According to DFT-PBEsol, MnCoPd3Ni3 (P-4m2) (+2% uniaxial strain along [001], other dimensions held) has a mean nearest-neighbour (NN) spacing of 2.548 Å, a d_min(Co–first shell) of 2.523 Å and a longest Co–neighbour distance in the first coordination sphere of 2.592 Å. At the GFN1-xTB (tight binding) level, SnSi5C6 (P3m1) (-0.8% biaxial strain in the (0001) plane) shows a directionally averaged hole effective mass (harmonic mean) of 1.182 m_0, a total energy per atom referenced to zero strain of 2.341 meV per atom and an average in-plane stress (tensile positive) of -4.088 GPa. According to HSE06@PBE, HfGeSi2O8 (C2) has a computed VBM–CBM gap of 6.40 eV. At the DFT-PBE level, LaYV2O8 (I-4m2) shows a computed minimum direct energy gap of 2.886 eV. At the DFT-PBE level, SiGe5N8 (I-4) (+1.5% biaxial strain in the (001) plane) (remark: doubtful) shows a directionally averaged hole effective mass (harmonic mean) of 1.496 m_0. According to DFT-PBEsol, CaMgFeH6 (F-43m) has a lowest Γ-point phonon frequency excluding acoustic modes (imaginary reported as negative) of 182.6 1/cm, an average high-frequency dielectric constant of 5.431, a directionally averaged long-wavelength refractive index of 2.331 and a linear birefringence (e-ray index minus o-ray index) of 0.000. According to DFT-PBEsol, NaCl-type LaSe (at 1.5 GPa) has a mean atomic volume of 26.8 A^3/atom. As measured, LaSe (Fm-3m) at ambient pressure has a volume of 27.60 Å³/atom (diffraction). According to DFT (LDA), tetragonal Mo2N (+1.2% biaxial strain in the (001) plane) has a density of states within about 0.2 eV of the Fermi energy of 0.677 states/eV per atom.